crystal & space group & theory & remark & cell volume per atom [Å³/atom] & experiment \\
\hline
LiAgGa$_2$Te$_4$ & I$\bar{4}$, #82 & r²SCAN & - & 30.2 & - \\
arsenic selenide & P2$_1$/c, #14 & PBE+D3(BJ) & - & 23.9 & volume = 25.93 Å³/atom (diffraction) \\
Nb4W8TaMo & Amm2 & PET-OMat-S (machine-learned potential) & - & 16.8 & - \\
InVO$_3$ & R3c, #161 & PET-OMat-S (machine-learned potential) & - & 11.9 & - \\
copper(II) oxide & P4$_2$/mmc, #131 & GGA-PBE & - & 11.3 & CuO (C2/c): volume = 9.85 Å³/atom (diffraction) \\
Ti$_2$GeO$_6$ & C2, #5 & MACE-MPA-0 (machine-learned potential) & - & 18.2 & - \\
ordered In$_{0.5}$Ga$_{1.5}$O$_3$ & R3, #146 & SevenNet-l3i5+D3(BJ) (machine-learned potential) & - & 10.6 & - \\
tellurium & C2, #5 & PET-OMAD-S (machine-learned potential) & - & 31.8 & Te (P3221): volume = 33.77 Å³/atom (diffraction) \\
aluminum arsenide & - & GGA-PBE & - & 23.6 & volume = 22.67 Å³/atom (diffraction) \\
SnSi2Ge3 & I-4m2 & GGA-PBEsol & - & 23.6 & - \\
ZrSiC$_2$ & R3m, #160 & r²SCAN & - & 13.4 & - \\
Hf2Ta3C5 & Immm & PET-OMat-S (machine-learned potential) & - & 11.7 & - \\
MnBi2Te4 & R-3m & PET-OMat-S+D3(BJ) (machine-learned potential) & - & 30.7 & volume = 31.69 Å³/atom (diffraction) \\
tetragonal AIS & - & PET-OMat-S+D3(BJ) (machine-learned potential) & - & 24.2 & volume = 24.16 Å³/atom (diffraction) \\
WSeTe & P$\bar{3}$m1, #164 & PET-OMat-S+D3(BJ) (machine-learned potential) & - & 22.2 & - \\
orthorhombic Zn₄SSeTe₂ & #25 & GGA-PBE & - & 25.5 & - \\
Li4Si3GeO10 & P1 & SevenNet-0+D3(BJ) (machine-learned potential) & - & 11.7 & - \\
SnSiGeO$_6$ & P1, #1 & GGA-PBE & - & 15.2 & - \\
Ga$_2$AlAs$_2$Sb & Imm2, #44 & SevenNet-0 (machine-learned potential) & - & 25.7 & - \\
ordered SnTe$_{0.75}$S$_{0.25}$ & Pm$\bar{3}$m, #221 & r²SCAN & - & 30.5 & - \\
manganese ditelluride & Pa$\bar{3}$, #205 & GGA-PBE & - & 24.9 & volume = 27.89 Å³/atom (diffraction) \\
rock-salt TiN & Fm-3m & LDA & - & 9.2 & volume = 9.49 Å³/atom (diffraction) \\
ordered CdSe$_{0.75}$S$_{0.25}$ & P$\bar{4}$3m, #215 & r²SCAN & - & 28.0 & - \\
rock-salt niobium monocarbide & - & GGA-PBEsol & - & 11.0 & volume = 11.16 Å³/atom (diffraction) \\
ordered Al$_{0.5}$Ga$_{0.5}$N & Cm, #8 & MACE-MPA-0 (machine-learned potential) & - & 11.2 & - \\
WMo2 & P-3m1 & PET-OMAD-S (machine-learned potential) & - & 15.5 & - \\
Ta2O5 & Pmmn & PET-OMAD-S+D3(BJ) (machine-learned potential) & doubtful & 13.7 & Ta2O5 (Pmmm): volume = 12.73 Å³/atom (diffraction) \\
ordered PbTe$_{0.5}$Se$_{0.5}$ & P4/mmm, #123 & r²SCAN & - & 32.1 & - \\
zinc aluminate spinel & Fd$\bar{3}$m, #227 & AM05 & - & 9.6 & volume = 9.44 Å³/atom (diffraction) \\
MgCdSSe & P3m1, #156 & PET-MAD-S 1.6 (machine-learned potential) & - & 25.7 & - \\
KGeI3 & R3m & r²SCAN & doubtful & 44.6 & - \\
RuRh$_3$ & Imm2, #44 & GGA-PBE & - & 14.0 & - \\